Simulation summary

Compound  Space group  System  Functional  Theoretical electronic band gap [eV]  measured
RuPt2RhAl2  P-4m2  -  r2SCAN  0.00  -
tetragonal Sc2AlN3  I4/mmm  +0.75% uniaxial strain along [001]  HSE06  1.35  -
YAsTe  P4/nmm  -  PBEsol  0.00  -
tetragonal Zn4As2IBr  I-4  -1.6% biaxial strain in the (100) plane  DD-r2SCANH  2.58  -
trigonal ZnO  P3m1  -  TASK  1.98  ZnO (wurtzite, P63mc): band gap = 3.2 eV
monoclinic BaSr3H6Br2  Cm  -  GW (G₀W₀@r2SCAN)  4.03  -
rhombohedral CdZnSSe  R3m  -1.5% uniaxial strain along [0001]  r2SCAN+rVV10  1.12  Cd0.5Zn0.5S0.5Se0.5 (wurtzite, P63mc): band gap = 2.45 eV (film, 300 K, optical transmission)
Mg3NSb  Pm-3m  -  AM05  0.75  Mg3NSb (Pm-3m): smallest direct gap = 1.3 eV (film, 295 K, optical absorption onset)
monoclinic TaPd2  C2/m  -  rVV10  0.00  -
cubic Hf3N4  I-43d  -1.5% uniaxial strain along [110]  PBEsol  0.99  unstrained Hf3N4 (I-43d): band gap = 1.8 eV (at an unstated temperature, by x-ray absorption and emission)
HfSnTe4  P3m1  -  HSE06+D3(BJ)  0.00  -
HgZn3S4  Cm  at 2 GPa  r2SCAN+D3(BJ)-ATM  1.73  -
wurtzite MgSe  P6_3mc  -  LMBJ  4.01  MgSe (zinc blende, F-43m): band gap = 4.05 eV (300 K)
half-Heusler ZrRuTe  -  -  DSH  1.53  -
rhombohedral SrGeF  R-3m  -  LDA  0.37  -
tetragonal Zn4RhNi  I4/mmm  -  r2SCAN  0.00  -